* Ge1 Se4 Sn1 (I-4), neutral tin vacancy defect (VSn), under +0.8% of biaxial strain in the (001) plane, 30-atom cell: hybrid DFT (HSE06) calculated largest energy gap near the Fermi level 1.558 eV, calculated E_LUMO − E_HOMO 1.558 eV
* Mg2Si (Fm-3m), (110) surface, 4.5 Å film: DFT (r2SCAN) EA 3.03 eV
* O4 Si1 Sn1 (C222_1): DFT (PBE) S-wave velocity of the polycrystalline material 2.283 km s⁻¹, ΘD (elastic) 284.7 K
* La2PtAlSi2 (Imm2): DFT (PBE) cell length a 4.253 Å, b-axis lattice constant 4.309 Å, c-axis lattice parameter 14.90 Å, D_calc 6.763 g cm⁻³, avg. NN distance rNN 2.709 Å, minimum nearest-neighbour distance 2.426 Å
* L12 TaCo3 (Pm-3m): DFT (PBEsol) average volume per atom 11.6 Å³/atom [experimental value: volume = 12.36 Å³/atom (diffraction)]
* C1 Nb1, (001) slab, about 9 Å thick: DFT (PBE) workfunction 3.56 eV
* Al1 B1 Ga1 P3 (Imm2), (010) surface, 7.2 Å film: revPBE+D3(BJ) EA 4.70 eV
* boron subarsenide (B6As), neutral arsenic vacancy defect (VAs), 56-atom cell, As-rich: DFT (PBEsol) defect formation enthalpy ΔHf 5.77 eV
* Al1 Cl3 (C2/m): PET-MAD-S 1.6+D3(BJ) (machine-learned potential) average volume per atom 22.1 Å³/atom [experimental value: volume = 22.09 Å³/atom (diffraction)]
* Pd1 Pt1 Si1 (P-62m): DFT (PBEsol) compression modulus 224 GPa
* B1 Co1 (Pnma), (001) surface, 3.9 Å film: DFT (PBE) workfunction 5.19 eV
* Zr4N4Cl3Br, neutral Br-on-Cl antisite (site 2 of 2) in a sheet, 36-atom cell: r2SCAN+D3(BJ) (remark: doubtful) EA 4.56 eV
* Hf2 S2 Se1 Te1, nanosheet: DFT (r2SCAN) EA 5.13 eV
* C3 Hf2 Ta1 (I4/mmm): MACE-MPA-0 (machine-learned potential) G_VRH 227.8 GPa, E_VRH 552.0 GPa, elastic constant C11 617.7 GPa, elastic constant C12 193.4 GPa, elastic constant C13 146.0 GPa, elastic constant C33 665.5 GPa
* Ge3 Si11 (R3m): DFT (PBEsol) cell length a 3.882 Å, c-axis lattice parameter 66.52 Å
* cubic Cs3AlF6, (110) surface, 13.0 Å film: DFT (r2SCAN) E_surf 0.28 J/m2
* hexagonal La2O3 (P-3m1), (11-20) surface, 9.8 Å film: HSE06@PBE calculated band-gap energy 4.02 eV [experimental value: bulk La2O3 (P-3m1): band gap = 5.4 eV]
* O4 Ta1 V1 (Cmmm), (010) surface, 10.1 Å film: PET-OMat-S (machine-learned potential) E_surf 0.57 J/m2
* CsCl-type YAu, (110) surface, 5.1 Å film: revPBE calculated band-gap energy 0.00 eV
* FeSi-type RuSi (P213): SevenNet-0 (machine-learned potential) average volume per atom 13.0 Å³/atom
* Ge1 Si4 Sn1 (Imm2), (010) surface, 12.0 Å film, hydrogen-capped: DFT (r2SCAN) surface formation energy with respect to the bulk and H2 molecules 0.151 J/m2
* C3 Si5 (Cm), (010) surface, 8.0 Å film: DFT (PBEsol) avg. NN distance rNN 1.812 Å
* CrCl3, sheet: DFT (PBEsol) calculated band-gap energy 1.76 eV
* Ru2 Ta1 Ti1 (P4/mmm), (110) surface, 4.3 Å film: AM05 (remark: doubtful: it includes the strain energy of another functional's geometry) E_surf 2.61 J/m2